First-principles data

| crystal | space group | system | functional | result | experiment |
|---|---|---|---|---|---|
| CoTe5 | P2/m | at 3 GPa | GGA-PBEsol | unit cell dimension a 3.810 angstrom; lattice constant b 5.814 angstrom; unit-cell parameter c 7.227 angstrom; ρ_calc 7.459 g cm⁻³; average nearest-neighbour interatomic distance 2.728 angstrom; minimum first-shell coordination distance d_min of Te 2.508 angstrom | - |
| cubic KNaCaSn | F-43m, cubic | - | r²SCAN | unit cell dimension a 7.889 angstrom; ρ_calc 2.989 g cm⁻³; average nearest-neighbour interatomic distance 3.416 angstrom | - |
| FeNiCu2 | I-4m2 | - | r²SCAN | unit cell dimension a 3.613 angstrom; unit-cell parameter c 6.981 angstrom; ρ_calc 8.806 g cm⁻³; average nearest-neighbour interatomic distance 2.512 angstrom | - |
| dinickel orthosilicate spinel | - | - | HSE | unit cell dimension a 8.047 angstrom; ρ_calc 5.341 g cm⁻³; average nearest-neighbour interatomic distance 1.771 angstrom; average nearest-neighbor distance around Si (CN = 4) 1.655 angstrom | a = 8.044 Å (single crystal, 296 K, single-crystal X-ray diffraction at 23 C), density 5.348 g/cm³ (γ (spinel), 296 K, X-ray diffraction) |
| Sr3SiO | Imma | - | GGA-PBEsol | unit cell dimension a 7.050 angstrom; lattice constant b 9.989 angstrom; unit-cell parameter c 7.091 angstrom; ρ_calc 4.082 g cm⁻³; average nearest-neighbour interatomic distance 2.647 angstrom | - |
| AgAl3As2Se2 | P-4m2 | - | r²SCAN | unit cell dimension a 3.991 angstrom; unit-cell parameter c 11.95 angstrom; ρ_calc 4.332 g cm⁻³; average nearest-neighbour interatomic distance 2.464 angstrom | - |
| SbAsTeSe2 | Cm | - | r2SCAN+D3(BJ) | unit cell dimension a 14.19 angstrom; lattice constant b 3.978 angstrom; unit-cell parameter c 9.957 angstrom; ρ_calc 5.744 g cm⁻³; average nearest-neighbour interatomic distance 2.622 angstrom; conventional unit-cell parameter β 97.13 deg | - |
| matlockite-type SrFBr | P4/nmm | - | r²SCAN | unit cell dimension a 4.225 angstrom; unit-cell parameter c 7.383 angstrom; ρ_calc 4.699 g cm⁻³; average nearest-neighbour interatomic distance 2.753 angstrom | a = 4.218, c = 7.337 Å (PbFCl type) |